First-principles data

cubic CoCuAl2 in Fm-3m by DFT-PBEsol (remark: without LO-TO splitting) => top optical phonon 331 cm⁻¹
monoclinic Pb5CdS6 in C2/m by SCAN+rVV10 => calculated band gap 1.07 eV
hexagonal vanadium disilicide, +2.4% uniaxial strain along [11-20] by DFT-HSE06 => lowest optical phonon at the zone centre (negative if imaginary) 164.7 cm⁻¹
B19 WIr in Pmma, +1.5% biaxial strain in the (100) plane, other dimensions held by DFT-r2SCAN => mean distance to the nearest neighbour 2.734 Å, shortest distance from Ir to its first shell of neighbours 2.734 Å, longest distance from Ir to its first shell of neighbours 2.851 Å
L12 MnNi3 in Pm-3m, +2% uniaxial strain along [001] by DFT-r2SCAN => net moment 1.39 μB per atom [experimental value: unstrained Ni0.75Mn0.25 (Pm-3m): saturation moment per atom 1.02 μB (atomically ordered)]
zincblende cadmium(II) selenide by bond-order (force field) => volume 27.6 Å³ per atom [experimental value: CdSe (P63mc): volume 28.05 Å³/atom (diffraction)]
trigonal HfNb3CN3 in P3m1 by SevenNet-l3i5 (machine-learned potential) => energy of formation -1.12 eV per atom
trigonal In3AlN3P in P3m1 by DFT-PBEsol => lowest optical phonon at the zone centre (negative if imaginary) 37.16 cm⁻¹
tetragonal ordered Mo2Si0.25Ge0.75 in P422 by DFT-r2SCAN => density of states within about 0.4 eV of the Fermi level 0.764 states/eV per atom, highest zone-centre vibration of the computed cell 415.5 cm⁻¹, energy of mixing from Mo2Si and Mo2Ge in the I4/mcm structure 6.087 meV/atom
trigonal CdZn2O3 in P3m1 by DFT-r2SCAN (remark: without LO-TO splitting) => top optical phonon 582 cm⁻¹
orthorhombic SrPbBrCl3 in Pmm2 by DFT-r2SCAN (remark: doubtful: the cell and its end members may not have kept one structure) => energy of mixing from SrPbCl4 and SrPbBr4 in the P4/mmm structure 8.842 meV/atom
cubic Pd7Al in Fm-3m by EAM (force field) => longitudinal speed of sound in a polycrystal 4.665 km/s, transverse speed of sound in a polycrystal 2.064 km/s, elastic Debye temperature 281.7 K